Computed values

- gallium aluminum phosphide (Ga2AlP3) (space group P3m1): HSE06@PBE calculated Eg^dir 2.601 eV
- tantalum(V) oxide (space group Cmmm): PBE0@PBE calculated Eg^dir 5.205 eV [experimental value: Ta2O5 (Amm2): band gap 4.0 eV (powder, diffuse reflectance)]
- antimony tritelluride (space group Pnma), isolated sheet, 2 ML: PBEsol+D3 calculated Eg^dir 0.674 eV
- WMoTe4 (space group Cm), sheet, 1 layer: PBEsol calculated Eg^dir 1.155 eV